Simulation summary

Pb3SSeTe [P3m1], P atom occupying a Te lattice site (P_Te), on 1 of 4 sublattice sites by rev-vdW-DF2 => calculated largest energy gap near the Fermi level 0.329 eV, calculated HOMO-LUMO energy gap ΔE_HL 0.000 eV
cesium cadmium tribromide [P63/mmc], In atom occupying a Cd lattice site (In_Cd), on 1 of 6 sublattice sites by HSE06@PBE => calculated largest energy gap near the Fermi level 2.164 eV, calculated HOMO-LUMO energy gap ΔE_HL 0.767 eV, total spin magnetic moment of the cell 0.997 μ_B, maximum atom-resolved spin moment 0.233 μ_B; vs measured: undoped CsCdBr3 (P63/mmc): optical gap 4.1 eV (experimental value quoted from earlier work)
vacancy-ordered double perovskite rubidium hexaiodoplatinate(IV), Cl atom occupying an I lattice site (Cl_I), on 1 of 24 sublattice sites by HSE06 hybrid DFT => calculated largest energy gap near the Fermi level 1.030 eV, calculated HOMO-LUMO energy gap ΔE_HL 1.030 eV; vs measured: undoped Rb2PtI6 (Fm-3m): band gap 1.33 eV (powder)
ordered GeS0.5Te0.5 [Pm], neutral S vacancy (V_S), supercell of 32 atoms by vdW-DF-cx => calculated largest energy gap near the Fermi level 0.240 eV, calculated HOMO-LUMO energy gap ΔE_HL 0.000 eV
hafnium germanate [Cmmm], neutral O vacancy (V_O) (next to 1 Ge and 2 Hf), supercell of 24 atoms by DFT-LDA => calculated largest energy gap near the Fermi level 1.615 eV, calculated HOMO-LUMO energy gap ΔE_HL 1.615 eV
Mg2SnGeO6 [R3], neutral Ge vacancy (V_Ge), supercell of 40 atoms by DFT (PBEsol) => calculated largest energy gap near the Fermi level 2.279 eV, calculated HOMO-LUMO energy gap ΔE_HL 0.000 eV
Mg2SnSiN4 [I-4], neutral antisite Mg on the Si sublattice (Mg_Si), supercell of 40 atoms by HSE06 hybrid DFT => calculated largest energy gap near the Fermi level 2.421 eV, calculated HOMO-LUMO energy gap ΔE_HL 0.191 eV, total spin magnetic moment of the cell 2 μ_B, maximum atom-resolved spin moment 0.289 μ_B
boron nitride [P-6m2], neutral N vacancy (V_N) (site 2 of 2), supercell of 48 atoms by rev-vdW-DF2 (remark: doubtful: the moment doesn't fit the electron count, so bands are partly filled on this k-mesh) => calculated largest energy gap near the Fermi level 2.678 eV, calculated HOMO-LUMO energy gap ΔE_HL 0.000 eV; vs measured: undoped BN (P-6m2): optical gap 6.04 eV (deep-UV cryogenic micro-photoluminescence of the exciton)
MnBr2, sheet by LDA (VWN) => calculated largest energy gap near the Fermi level 1.273 eV, calculated HOMO-LUMO energy gap ΔE_HL 1.273 eV
magnesium metagermanate [P1], neutral Mg vacancy (V_Mg) (6-fold site), supercell of 30 atoms by DFT (PBE) => calculated largest energy gap near the Fermi level 0.597 eV, calculated HOMO-LUMO energy gap ΔE_HL 0.046 eV; vs measured: undoped MgGeO3 (Pbca): optical gap 5.68 eV (polycrystal, 295 K, diffuse reflectance)
Rb2NiF6 [Fm-3m], O substituting for F, 16.7% O by DFT (PBEsol) (remark: doubtful: the result may have an error that comes from the set-up or the analysis) => calculated largest energy gap near the Fermi level 0.792 eV
InGaAl2O6 [P1] by HSE06@PBE => calculated largest energy gap near the Fermi level 3.869 eV, calculated HOMO-LUMO energy gap ΔE_HL 3.869 eV